Simulation summary

| Crystal | Space group | Case | Functional | Result | measured |
|---|---|---|---|---|---|
| KTi2CS2 | P-3m1 | - | a learned potential, on a structure that the potential relaxed and DFT didn't | MLIP-relaxed volume (no DFT relaxation) 15.76 Å3/atom; MLIP formation energy (MLIP-relaxed structure, no DFT relaxation) -1.255 eV atom⁻¹; machine-learned force field energy above the hull of competing phases (MLFF-optimised geometry, not optimised by DFT) 130 meV per atom | - |
| CdInGaTe4 | I-4 | - | r2SCAN+rVV10 | density ρ 5.75 g/cc; E_hull (compound itself excluded from the hull) 7 meV per atom; cohesive energy Ec 2.88 eV atom⁻¹ | - |
| K3Au3P2 | R-3m | temperature: 600, doping: 19 | r2SCAN | transport effective mass at an electron density of 10¹⁹ cm⁻³ and 600 K 0.37 m_e; Nv*K* (n-type, 10¹⁹ cm⁻³, 600 K) 5.3; maximum n-type power factor along the best axis at 600 K (τ = 10 fs) 61.7 μW/(cm K²); transport effective mass at a hole density of 10¹⁹ cm⁻³ and 600 K 0.90 m_e; Fermi surface complexity factor at a hole concentration of 10¹⁹ cm⁻³ and 600 K 5.1; doping-optimized p-type power factor along the most favorable axis at 600 K for a 10 fs scattering time 53.1 μW/(cm K²) | - |
| YCoNiB2 | I-4m2 | - | r2SCAN | density ρ 6.47 g/cc; cohesive energy Ec 5.69 eV atom⁻¹; electronic density of states at the Fermi level N(EF) 0.424 per eV per atom | - |
| NiAs-type BaO | P63/mmc | - | DD-r2SCANH with spin-orbit coupling | minimum direct energy gap less the fundamental gap with the dielectric-dependent hybrid DD-r²SCANH 0.00 eV | - |
| TlTaWO6 | Imma | - | r2SCAN | high-frequency dielectric constant 5.28; frequency of the lowest-lying optic mode at the zone centre -155 1/cm; maximum phonon frequency ω_max at Γ (with NAC) 967 1/cm | - |
| Gd2SnO2Br4 | P-3m1 | - | r2SCAN+rVV10 | site magnetic moment (max.) 6.85 μB; magnetisation μ0M 0.00 T; lowest energy among non-FM spin configurations, referenced to FM -4 meV per magnetic atom | - |
| ScAuAl | P-62m | - | r2SCAN | magnetic moment per atom 0.0 μ_B/atom | - |
| Ba3Mg2Au2Te2 | R-3m | wavelength: 450, thickness: 10 | r2SCAN+rVV10 | b* color value (+ yellow, − blue) 3; C* value in CIELAB colour space 14; total solar absorptance of a smooth, flat surface 56 %; T_vis (10 nm film) 40 %; width of the spectral range with hyperbolic behavior 0.21 eV | - |
| La3Th | P21/m | - | r2SCAN+rVV10 | E_form 0.1 eV atom⁻¹ | - |
| B2 LaCd | - | no spin | r2SCAN | mean atomic volume 30 Å3/atom | LaCd (Pm-3m): volume 29.66 Å³/atom (diffraction) |
| CsScW2O8 | P-3m1 | - | r2SCAN | magnetic moment per atom 0.0 μ_B/atom | - |
| LaVGe3 | P63/mmc | - | r2SCAN+rVV10, from the Fermi surface | mean plasma frequency 0.74 eV | - |
| Rb6MoN4 | P63mc | - | r2SCAN+rVV10 | mean atomic volume 23 Å3/atom | - |
| Ba2OTe | P4/nmm | - | r2SCAN with independent particles and HSE06's gap, at 589 nm | double refraction at 589 nm (if that is longer than the direct-gap wavelength) 0.089; refractive index at 589 nm (for photon energies below the direct gap) 2.32 | - |
| tin disulfide | I-42d | - | r2SCAN+rVV10 | hole effective mass in the heaviest direction 1.46 m_e; vertical energy spacing from the valence band edge to the next band below 0.17 eV; minimum energy separation to the next conduction band for states near the CBM 1.01 eV; minimum splitting between the top two valence bands near the VBM 0.08 eV | - |
| CaGaAlS4 | I-4 | - | r2SCAN, for one domain at 0 K | absolute c-axis piezoelectric strain coefficient d33 0.0 pC/N | - |
| Zr6MoSb2 | P-62m | - | PBEsol | mean atomic volume 21 Å3/atom | - |
| Ba2HfS4 | I4/mmm | gap: HSE06, wavelength: 589, thickness: 500 | r2SCAN with spin-orbit coupling, by independent particles and with the shift to HSE06's gap | variation of the optical absorption onset with polarisation (SOC included) 0.87 eV; upper limit of solar power conversion efficiency (PCE) for a 500 nm film with SOC included 18.9 %; electronic part of the relative permittivity at the IPA level with spin-orbit effects 6.07 | - |
| K2P3 | Fmmm | - | PBEsol, at 300 K with vibrations | vibrationally corrected PBEsol equilibrium volume at 300 K 28.93 Å3/atom | - |
| K2CuBAs2 | C2/m | - | r2SCAN+rVV10 | mean atomic volume 27 Å3/atom | - |
| AgBr8 | C2/m | - | r2SCAN | lowest of the three principal plasma energies 0.43 eV; total solar absorptance of a smooth, flat surface 69 %; plasmonic quality factor −ε1/ε2 at 633 nm 0.00; optical reflectance for 633 nm light 33 %; T_vis (daylight, 10 nm thick film) 35 % | - |
| RbNbMoO6 | P2 | - | r2SCAN | density ρ 4.89 g/cc; E_hull (compound itself excluded from the hull) 33 meV per atom; cohesive energy Ec 5.79 eV atom⁻¹ | - |
| Ge4Te3I2 | P-3m1 | - | r2SCAN+rVV10, averaged at 300 K | average effective mass of holes 0.10 m_e | - |